First-principles data

| Compound | Symmetry | System | Theory | Remark | Result | measured |
|---|---|---|---|---|---|---|
| Fe₂CoNi | P4/mmm | - | MACE-MPA-0 (machine-learned potential) | without LO-TO splitting | highest optical phonon frequency at Γ 230 cm^-1 | - |
| dysprosium orthogallate | R3c | - | GGA-PBE | - | net magnetic moment μ 1.0 μ_B/atom | - |
| La₂YLuO₆ | P3m1 | - | MACE-MPA-0 (machine-learned potential) | without LO-TO splitting | highest optical phonon frequency at Γ 569 cm^-1 | - |
| Sr₂ZrSnO₆ | I4/m | - | GGA-PBE | - | E_f -2.7 eV/atom | - |
| Pb₆SSe₂Te₃ | C2 | biaxially strained by +1.6% in the (100) plane | GGA-PBE | - | electron effective mass 0.17 m₀ | - |
| SrCaTi2O6 | Fm-3m | - | r²SCAN | - | calculated band-gap energy 2.3 eV | - |
| Lu₂AgTl | Fm3̄m | pressurized to 6 GPa | PET-MAD-S 1.6 (machine-learned potential) | - | frequency of the lowest Γ-point optical mode (negative values denote imaginary frequencies) 82.01 cm^-1 | - |
| Sn₂ZnO₃ | C2/m | biaxially strained by +3% in the (001) plane, cell otherwise fixed | HSE06@PBE | - | calculated minimum vertical band gap 2.465 eV | - |
| CoRuGeSi | P2₁ | - | GGA-PBE | doubtful | electronic density of states near the Fermi level (within about 0.2 eV) 0.363 states/eV per atom | - |
| ordered Hf₀.₅Ti₀.₅N | C2/m | - | SevenNet-l3i5 (machine-learned potential) | - | G_VRH 129.8 GPa; E_Hill 336.5 GPa; Poisson's ratio νH in the Hill approximation 0.296; polycrystalline longitudinal sound velocity 6.765 km/s; transverse sound velocity vt of the polycrystalline aggregate 3.643 km/s; θD from elastic constants 547.9 K | - |
| ordered Ge₀.₂₅Si₀.₇₅ | P3m1 | under uniaxial strain of -0.8% in the [0001] direction | GGA-PBE | - | V/N 21 Å^3/atom | - |
| Sn2Cu5Te7 | C2 | -3% uniaxial strain along [001] | GGA-PBEsol | - | V/N 27 Å^3/atom | - |
| Nb₂TiVSe₈ | C2/m | biaxially strained by -0.75% in the (001) plane | GGA-PBEsol | - | calculated band-gap energy 0.0 eV | - |
| HfSi₅N₈ | Pm | - | GGA-PBE | - | average distance from the Hf site to its 4 nearest neighbors 1.983 Å | - |
| GeSi3O8 | P-4 | - | GGA-PBE | - | E_f -2.5 eV/atom | - |
| Mg3Zr2O7 | Cmc21 | - | r²SCAN | - | E_f -3.3 eV/atom | - |
| tantalum pentoxide | C2/m | - | HSE06@PBE | - | calculated minimum vertical band gap 3.905 eV | Ta2O5 (Amm2): band gap = 4.0 eV (powder, diffuse reflectance) |
| Ba₂SnPbO₆ | P4/mmm | - | GGA-PBEsol | - | G_VRH 79.69 GPa; E_Hill 198.0 GPa; Poisson's ratio νH in the Hill approximation 0.242; polycrystalline longitudinal sound velocity 5.489 km/s; transverse sound velocity vt of the polycrystalline aggregate 3.201 km/s; θD from elastic constants 429.8 K | - |
| CoNi₂Si₆ | P3̄m1 | biaxially strained by +1.5% in the (0001) plane | PET-MAD-S 1.6 (machine-learned potential) | - | elastic strain energy 5.505 meV atom⁻¹; average in-plane stress (tensile positive) 4.322 GPa | - |
| potassium hexafluorovanadate(V) | P4₂/mcm | - | PBE+U | - | lattice parameter a 5.196 Å; lattice constant c 9.932 Å | - |
| Si₂P₂O | Cmc2₁ | biaxially strained by +1% in the (001) plane | MACE-MPA-0 (machine-learned potential) | - | V/N 19 Å^3/atom | - |
| NaFeAsO₄ | Pnma | - | GGA-PBE | not the ground state | E_f -1.3 eV/atom | - |
| NiCu₂ | I4/mmm | - | EAM (force field) | - | V/N 12 Å^3/atom | - |
| ordered Ta₀.₅Nb₀.₅P | Imm2 | biaxially strained by +2.4% in the (010) plane, cell otherwise fixed | GGA-PBE | - | elastic strain energy 22.99 meV atom⁻¹; average in-plane stress (tensile positive) 9.397 GPa | - |